DFT results

PBE predicts that nickel gallium oxide (NiGa2O4) [R3m, rhombohedral] (uniaxial strain ε = +1.5% along [0001]) has a maximum spin magnetic moment on a single atom of 1.488 μB, a total energy per atom referenced to zero strain of 1.582 meV/atom and an applied uniaxial stress (σ > 0 for tension) of 3.385 GPa. PBE predicts that MoZr2HfO8 [P-4m2, tetragonal] has a maximum spin magnetic moment on a single atom of 1.673 μB. r2SCAN gives Mn2SrLiF8 [I422, tetragonal] a maximum spin magnetic moment on a single atom of 4.210 μB. HSE06+D3(BJ) predicts that PtRuCs4F12 [P-3m1, trigonal] has a maximum spin magnetic moment on a single atom of 1.241 μB. r2SCAN predicts that Ti2CoMn3O8 [I212121, orthorhombic] has a maximum spin magnetic moment on a single atom of 4.490 μB. r2SCAN gives Li2MgMn3O8 [R-3m] a maximum spin magnetic moment on a single atom of 2.573 μB. Experimentally, Li2MgMn3O8 (cation-ordered cubic spinel, P4332) has an ordered moment of 3 μB (powder, for Mn, 1.8 K, SQUID magnetisation isotherm up to 7 T). r2SCAN gives K2Fe3TiF12 [C2/m] a maximum spin magnetic moment on a single atom of 3.750 μB. LDA (VWN) predicts that nickel tantalate (NiTa2O6) [P42/mnm, tetragonal] (ferromagnetic (001) sheets with alternating magnetization) has a maximum spin magnetic moment on a single atom of 1.506 μB. Measurements on NiTa2O6 (P42/mnm) find an ordered moment of 1.6 μB (for Ni, 1.5 K, neutron powder diffraction). r2SCAN gives Cr7AgO12 [Im-3] a maximum spin magnetic moment on a single atom of 2.990 μB. WC predicts that Na4FeO3 [Cc] (spins alternating (001) planes) has a maximum spin magnetic moment on a single atom of 3.056 μB. PBE+U predicts that AlAu3EuGe6 [R-3c, rhombohedral] has a maximum spin magnetic moment on a single atom of 6.730 μB. HSEsol predicts that V3MoSe8 [C2/m, monoclinic] has a maximum spin magnetic moment on a single atom of 1.806 μB.